We ran GGA-PBEsol on CaAg4P2 (No. 65) and found that its density of states within about 0.4 eV of the Fermi level is 0.253 states/eV per atom.
We ran GGA-PBEsol on a (001) slab of Au2Pd3Sn2 (No. 12) (13.1 Å film) and found that its surface energy is 1.01 J/m².
We ran GGA-PBEsol on a (10-10) slab of Fe (No. 191) (7.8 Å film) (remark: doubtful) and found that its density of states within about 0.2 eV of the Fermi level is 1.616 states/eV per atom, its spin polarisation near the Fermi level is -3.56 % and its largest spin moment on one atom is 2.435 μB.
When a (101) slab of Sc5RhGa4 (No. 123) (12.9 Å film) is calculated with r²SCAN, the calculated band gap is 0.00 eV.
We ran r2SCAN+SOC on a (001) slab of ordered Si0.5Sn0.5 (No. 69) (21.9 Å film, hydrogen-capped) and found that its electron affinity is 4.03 eV.
We ran GGA-PBEsol on a potassium substitutional on barium in cubic BaFeO3 (No. 221) (1 in 8) and found that its density of states within about 0.4 eV of the Fermi level is 0.259 states/eV per atom, its net spin moment of the cell is 28.3 μB and its largest spin moment on one atom is 2.757 μB.
When a (010) slab of Ba3LaO4 (No. 31) (7.6 Å film) is calculated with optPBE-vdW, the work function is 2.80 eV.
We ran mBEEF on a tin substitutional on indium (next to 2 As and 2 P) in In2Ga5P6As (No. 1) (1 in 4) (remark: doubtful: it includes the strain energy of another functional's geometry) and found that its substitution energy is 1.47 eV.
We ran r2SCAN+rVV10 on CrTiZrN3 (No. 107) and found that its density of states within about 0.4 eV of the Fermi level is 0.359 states/eV per atom, its spin polarisation near the Fermi level is -2.86 % and its largest spin moment on one atom is 2.575 μB.
We ran LDA on NiCuAl (No. 63) and found that its density of states within about 0.2 eV of the Fermi level is 0.304 states/eV per atom.
We ran r²SCAN on Bi substituting for Sn (site 1 of 3) in Ca2IrPd3Sn4 (P-4m2) (1 in 16) and found that its substitution energy is 0.59 eV.
When a lithium substitutional on indium (6-fold site) in Pd2In3 (No. 164) (1 in 18) is calculated with r²SCAN (remark: doubtful), the density of states within about 0.4 eV of the Fermi level is 0.269 states/eV per atom.
We ran PBEsol+DMFT on Ag3MnP2O8 (No. 2) and found that its largest lasting moment of a d shell in the paramagnet is 3.916 μB and its largest instantaneous moment of a d shell is 3.985 μB.
When a phosphorus substitutional on sulfur (site 1 of 2) in ordered InTe0.125S0.25Se0.625 (No. 156) (1 in 6) is calculated with rVV10 (remark: doubtful), the net spin moment of the cell is 0.125 μB and the largest spin moment on one atom is 0.040 μB.
We ran r²SCAN on BiSbOS2 (No. 36) and found that its volume is 22.3 Å³ per atom.
Measurements on MgTe (F-43m) find a band gap of 3.6 eV. When NiAs-type MgTe (No. 194) is calculated with HSE, the calculated widest gap near the Fermi level is 1.500 eV and the calculated gap between filled and empty levels is 1.500 eV.
We ran r2SCAN+SOC on a lead substitutional on aluminum (next to 6 Al, 4 Cu and 4 Rh) in RhCu2Al3 (No. 123) (1 in 12) and found that its substitution energy is 3.10 eV.
When a neutral missing magnesium atom (next to 1 S and 3 Se) in ordered Mg0.5Cd0.5S0.5Se0.5 (No. 8) (36-atom cell) is calculated with GGA-PBEsol (remark: doubtful: the moment doesn't fit the electron count, so bands are partly filled on this k-mesh), the net spin moment of the cell is 1.706 μB and the largest spin moment on one atom is 0.278 μB.
We ran MS2 on Ni7SiAl8 (No. 227) (far pair) and found that its density of states within about 0.4 eV of the Fermi level is 0.331 states/eV per atom.
When a (11-20) slab of Mg3Pd (No. 194) (9.2 Å film) is calculated with EAM (force field), the surface energy is 0.47 J/m².
We ran vdW-DF2 on D022 VAl3 (I4/mmm) and found that its density of states within about 0.4 eV of the Fermi level is 0.306 states/eV per atom.
We ran rVV10 on a nanosheet of Cu2SnCl6 (No. 148) (1 layer) and found that its calculated smallest direct gap is 0.420 eV.
We ran LDA on Sc4SbTe4 (No. 12) and found that its density of states within about 0.4 eV of the Fermi level is 0.371 states/eV per atom.
We ran GGA-PBEsol on a cadmium substitutional on magnesium in MgSc2CSn (No. 10) (1 in 6) and found that its density of states within about 0.4 eV of the Fermi level is 0.229 states/eV per atom.
We ran r²SCAN on Ti4C2SnPb (No. 10) and found that its calculated band gap is 0.00 eV.
We ran GGA-PBEsol on a (110) film of MgSc2Ir (about 9 Å thick (on the ordered crystal's own axes), with Rh for the outermost Ir) and found that its mean distance to the nearest neighbour is 2.744 Å, its height between the outermost atoms is 6.903 Å and its distance from a replaced site to the nearest atom of the rest of the film is 2.587 Å.
When PuOI (No. 129) is calculated with r²SCAN, the magnetic moment is 1.67 μB per atom.
We ran HSE on the (101) surface of Sc5Ru4Pt (P4/mmm) (9.4 Å film) (remark: doubtful: it includes the strain energy of another functional's geometry) and found that its surface energy is 2.35 J/m².
When Cs2KNa3I6 (No. 8) is calculated with GGA-PBEsol, the volume is 41.2 Å³ per atom.
When a (110) slab of Ba2AuP (No. 225) (11.0 Å film) is calculated with LDA (remark: doubtful: it includes the strain energy of another functional's geometry), the surface energy is 0.62 J/m².
We ran PET-MAD-S 1.6 (machine-learned potential) on SnSiC4N8 (P-43m) and found that its highest zone-centre vibration of the computed cell is 2358 cm⁻¹.
We ran GGA-PBEsol on Pu2Ni2In (No. 127) (remark: not the ground state) and found that its density of states within about 0.4 eV of the Fermi level is 2.732 states/eV per atom, its spin polarisation near the Fermi level is 77.95 % and its largest spin moment on one atom is 4.642 μB.